{"compound": "trigonal ordered Ga₀.₅Al₀.₅N", "space_group": "No. 156", "system": "P3m1 order with 12% unlike pairs", "method": "SevenNet-0+D3(BJ) (machine-learned potential)", "energy relative to the P3m1 order with 25% unlike pairs [meV/atom]": 5.816}
{"compound": "Al4AsPSb2", "space_group": "Pm", "method": "PBE+D3", "theoretical band gap [eV]": 0.70}
{"compound": "Ga2AlAs3", "space_group": "Cm", "method": "PBEsol", "electron effective mass [m_e]": 0.06}
{"compound": "rhombohedral Al1 In1 O3", "space_group": "No. 155", "method": "MACE-MPA-0 (machine-learned potential)", "elastic constant C44 [GPa]": 79.95, "Poisson's ratio (Hill average)": 0.299, "longitudinal speed of sound in a polycrystal [km/s]": 7.199, "transverse speed of sound in a polycrystal [km/s]": 3.855, "elastic Debye temperature [K]": 579.1}
{"compound": "SnSiGe2", "space_group": "P3m1", "system": "-2.4% uniaxial strain along [11-20]", "method": "PBE", "volume [Å³/atom]": 25.6}
{"compound": "cubic Ag1 Al1 Li2", "space_group": "No. 225", "method": "PBE", "volume [Å³/atom]": 15.5, "lab value": "Ag1 Al1 Li2 (F-43m): volume 16.00 Å³/atom (diffraction)"}
{"compound": "orthorhombic Co1 Fe2 Pd3", "space_group": "No. 38", "method": "WC", "magnetic moment [μB/atom]": 1.42}
{"compound": "B2Al2N3P", "space_group": "Pmm2", "method": "PBE", "remark": "doubtful: it includes the strain energy of another functional's geometry", "formation energy [eV/atom]": -0.57}
{"compound": "Ga3AsP2O12", "space_group": "C2", "system": "+0.8% biaxial strain in the (001) plane", "method": "HSE06@PBE", "theoretical smallest direct gap [eV]": 5.902}
{"compound": "trigonal ordered Ga₀.₅In₀.₅N", "space_group": "No. 156", "method": "LDA", "density [g/cm³]": 6.779, "mean distance to the nearest neighbour [Å]": 1.991, "lattice constant a [Å]": 3.320, "lattice constant c [Å]": 10.91, "mean distance from the N site to its 4 nearest neighbours [Å]": 2.040}
{"compound": "cubic Al2 Bi1 La1 O6", "space_group": "No. 225", "method": "PBE", "remark": "doubtful: it includes the strain energy of another functional's geometry", "formation energy [eV/atom]": -2.62}
{"compound": "monoclinic ordered MgS₀.₂₅Se₀.₅Te₀.₂₅", "space_group": "No. 6", "method": "PET-OMat-S+D3(BJ) (machine-learned potential)", "remark": "without LO-TO splitting", "highest zone-center phonon [cm-1]": 348}